First-principles data

formula & space group & system & functional & remark & result & measured \\
\hline
triclinic WNb$_{2}$ & P$\bar{1}$ & - & PBEsol & without LO-TO splitting & ω$_{max}$(Γ) 241 cm-1 & - \\
monoclinic AgZnVS$_{2}$O$_{2}$ & C2 & - & PBEsol & - & crystallographic density D$_{x}$ 4.085 g cm⁻³; mean distance to the closest neighbouring atom 1.974 Å; a-axis lattice constant 7.161 Å; unit-cell edge length b 9.109 Å; lattice parameter c 5.098 Å; conventional unit cell angle β 128.5 deg & - \\
tetragonal Cs$_{2}$SrPbBi$_{2}$ & P$\bar{4}$m2 & - & SevenNet-l3i5 (machine-learned potential) & doubtful: it relaxed to a cell whose proportions differ from the given one's by over 8% & volume per atom 48.4 Å3/atom & - \\
rhombohedral Mo$_{2}$Ru$_{4}$IrAl & R$\bar{3}$m & - & PBEsol & - & density of states within about 0.2 eV of the Fermi energy 0.285 states/eV per atom; G$_{VRH}$ 134.7 GPa; E$_{VRH}$ 348.5 GPa; C11 527.0 GPa; C12 238.5 GPa; C13 136.1 GPa & - \\
tetragonal CuHg$_{2}$BSe$_{4}$ & I$\bar{4}$ & - & HSE06 & - & volume per atom 22.5 Å3/atom & - \\
InYScAl & F-43m & - & OFR2 & - & calculated band gap 0.00 eV & - \\
monoclinic POF & P2$_{1}$ & - & PET-OMat-S+D3(BJ) (machine-learned potential) & - & lowest Γ-point phonon frequency excluding acoustic modes (imaginary reported as negative) 61.19 cm-1 & - \\
rhombohedral Lu$_{2}$In$_{2}$S & R$\bar{3}$m & on the lattice of Sc2In2S & PBEsol & - & mean distance to the closest neighbouring atom 2.607 Å; mean distance d$_{avg}$ of the 3 nearest atoms from the Lu site 2.543 Å & - \\
monoclinic Al$_{2}$SSe$_{2}$ & C2/m & - & r²SCAN+D4 & - & electron band mass 0.51 mₑ & - \\
orthorhombic ScW$_{2}$B$_{4}$ & Immm & - & HSE06 & - & volume per atom 9.9 Å3/atom & - \\
trigonal NaYS$_{2}$ & P$\bar{3}$m1 & - & PBEsol & - & enthalpy of formation -1.85 eV/atom & - \\
orthorhombic Al$_{3}$GaP$_{2}$AsSb & Pmm2 & - & HISS & - & volume per atom 22.8 Å3/atom & - \\
tetragonal HgF & I4/mmm & - & LDA & - & calculated smallest direct gap 2.660 eV & - \\
cubic Mo$_{6}$AlSn & Pm$\bar{3}$ & - & LAK & - & volume per atom 16.5 Å3/atom & - \\
tetragonal TiCu$_{3}$Al$_{4}$ & P4/mmm & - & r2SCAN & - & crystallographic density D$_{x}$ 5.215 g cm⁻³; mean distance to the closest neighbouring atom 2.596 Å; a-axis lattice constant 4.087 Å; lattice parameter c 6.604 Å; mean distance d$_{avg}$ of the 12 nearest atoms from the Al site 2.716 Å & - \\
hexagonal SrNi$_{2}$In$_{3}$ & P6/mmm & - & PBEsol & - & volume per atom 20.6 Å3/atom & - \\
triclinic Zr$_{2}$TaNb$_{5}$S$_{12}$ & P1 & - & SCAN+rVV10 & - & electron band mass 0.52 mₑ & - \\
triclinic SiGeN$_{2}$O & P1 & +0.75% biaxial strain in the (001) plane & HSE06 & - & calculated band gap 5.09 eV & - \\
trigonal BaSrAl$_{2}$Ga$_{2}$O$_{8}$ & P$\bar{3}$ & +1% biaxial strain in the (0001) plane & PET-MAD-S 1.6 (machine-learned potential) & - & volume per atom 14.2 Å3/atom & - \\
tetragonal Au$_{2}$AgSn & P4/mmm & - & MACE-MPA-0 (machine-learned potential) & - & volume per atom 19.9 Å3/atom & - \\
1T-TaSe2 & P-3m1 & -1.6% uniaxial strain along [11-20] & rVV10 & - & lowest Γ-point phonon frequency excluding acoustic modes (imaginary reported as negative) 139.4 cm-1 & - \\
orthorhombic Cu$_{4}$Si & Cmmm & - & PBEsol & - & volume per atom 12.7 Å3/atom & - \\
tetragonal SrAc$_{2}$S$_{2}$H$_{4}$ & I4/mmm & - & SOGGA & - & Debye temperature from elastic constants 321.3 K & - \\
monoclinic PdPt$_{5}$ & C2/m & - & BEEF-vdW & - & enthalpy of formation -0.01 eV/atom & - \\
monoclinic ZnMoO$_{4}$ & P2/c & -4.5% biaxial strain in the (100) plane, other dimensions held & HSE06 & - & lowest Γ-point phonon frequency excluding acoustic modes (imaginary reported as negative) 117.6 cm-1 & - \\
CuNbF6 & Fm-3m & - & PBEsol & - & enthalpy of formation -2.59 eV/atom & - \\
tetragonal Cu$_{2}$ZnSnSe$_{4}$ & I$\bar{4}$2m & +2% biaxial strain in the (110) plane & LDA & - & lowest Γ-point phonon frequency excluding acoustic modes (imaginary reported as negative) 61.27 cm-1 & - \\
trigonal SrCuO$_{6}$I & P312 & +1.5% uniaxial strain along [1-100], other dimensions held & SevenNet-0+D3(BJ) (machine-learned potential) & - & energy relative to the unstrained structure 1.427 meV atom⁻¹; uniaxial stress σ (positive in tension) 2.186 GPa & - \\
1:2 ordered perovskite Ba$_{3}$CaTa$_{2}$O$_{9}$ & - & +1.5% shear strain between [1-100] and [11-20] & PBEsol & - & energy relative to the unstrained structure 0.820 meV atom⁻¹; σ$_{shear}$ 1.210 GPa & - \\
2H-SnS$_{2}$ & - & at 3 GPa & rev-vdW-DF2 & without LO-TO splitting & ω$_{max}$(Γ) 332 cm-1 & SnS2 (P-3m1) at ambient pressure: highest zone-centre phonon 339 cm⁻¹ (single crystal, room-temperature far-infrared reflectivity) \\
tetragonal HfZrCo$_{2}$As$_{2}$ & P$\bar{4}$m2 & on the lattice of HfZrIr2As2 & HSE06 & - & mean distance to the closest neighbouring atom 2.636 Å; mean distance d$_{avg}$ of the 8 nearest atoms from the Co site 2.637 Å & - \\
cubic TaRuBi & F$\bar{4}$3m & - & PET-MAD-S 1.6+D3(BJ) (machine-learned potential) & - & volume per atom 20.0 Å3/atom & - \\